Calculations on alpha-manganese(II) telluride (P6_3/mmc) (without spin polarization) with PBE yield a density of electronic states g(E) within roughly 0.4 eV on either side of the Fermi level of 1.258 states/eV per atom.
Calculations on Pt2Se3Te (P-3m1) ((0001) biaxial strain, ε = +2%) with r2SCAN+D3(BJ) yield a density of electronic states g(E) within roughly 0.4 eV on either side of the Fermi level of 0.276 states/eV per atom, a total energy per atom referenced to zero strain of 9.883 meV atom⁻¹ and an average in-plane stress (tensile positive) of 3.537 GPa.
With PBEsol, we obtain for HfZrPd2Al2 (P-62m) (at the lattice parameters of HfZrNi2Al2) a density of electronic states g(E) within roughly 0.4 eV on either side of the Fermi level of 0.463 states/eV per atom.
Calculations on MoWO5 (Cmcm) with vdW-DF-cx+U yield a density of electronic states g(E) within roughly 0.4 eV on either side of the Fermi level of 0.387 states/eV per atom.
Calculations on In6PAs2Sb3 (Cm) (+1% biaxial strain parallel to (100), zero out-of-plane strain) with optB88-vdW yield a density of electronic states g(E) within roughly 0.4 eV on either side of the Fermi level of 0.443 states/eV per atom.
Calculations on ruthenium oxide (Pa-3) with revPBE yield a density of electronic states g(E) within roughly 0.4 eV on either side of the Fermi level of 0.475 states/eV per atom, a VRH shear modulus G of 146.2 GPa, a Young's modulus (Voigt–Reuss–Hill average) of 371.6 GPa, an elastic stiffness coefficient c11 of 447.4 GPa, an elastic stiffness coefficient c12 of 180.6 GPa and an elastic stiffness coefficient c44 of 155.5 GPa. In the lab, it shows a C44 of 144 GPa (Brillouin scattering).
With r²SCAN, we obtain for TaNb4CrN6 (P3m1) a density of electronic states g(E) within roughly 0.4 eV on either side of the Fermi level of 0.287 states/eV per atom.
With PBE, we obtain for ZrRuCo5Ge6 (Cmm2) a density of electronic states g(E) within roughly 0.4 eV on either side of the Fermi level of 0.737 states/eV per atom.